Computed values

rocksalt silver bromide, P = 4 GPa by r2SCAN → melting temperature 769.1 K [experiment: AgBr (rock-salt, Fm-3m) at ambient pressure: melting point 434 °C]
ZrHfN2 [P-6m2] by r²SCAN+rVV10 → DOS within ~0.2 eV of EF 0.248 states/eV per atom
Ba3ZrNb2O9 [Cmmm] by SevenNet-0 (machine-learned potential) → frequency of the lowest Γ-point optical mode (negative values denote imaginary frequencies) 71.29 cm-1
ZrNbO4 [P-4m2], -1.5% (001) biaxial strain by PET-MAD-S 1.6 (machine-learned potential) → energy relative to the unstrained structure 8.785 meV per atom, half-trace of the in-plane stress tensor (compression negative) -8.778 GPa
gamma-aluminum hydride, +1% [100] uniaxial strain by vdW-DF → volume 10 Å3/atom [experiment: unstrained AlH3 (Pnnm): volume 9.52 Å³/atom (293 K, diffraction)]
cubic strontium titanate by LAK → arithmetic mean of the Voigt and Reuss shear moduli 111.8 GPa, Hill Young's modulus EH 277.5 GPa, single-crystal elastic constant C11 333.7 GPa, single-crystal elastic constant C12 101.4 GPa, single-crystal elastic constant C44 108.9 GPa [experiment: shear modulus 117 GPa (cubic perovskite), Young's modulus 267 GPa, C11 318 GPa (cubic, single crystal, 298 K), C12 105 GPa (cubic), C44 123.6 GPa (cubic, single crystal)]
Co3NiAl4 [Im-3m] by PBE → formation energy per atom -0.6 eV/atom
rocksalt gallium phosphide [Fm-3m], P = 1.5 GPa by HSE06 → computed band gap 0.0 eV [experiment: GaP (zinc-blende, F-43m) at ambient pressure: band gap 2.3 eV (indirect)]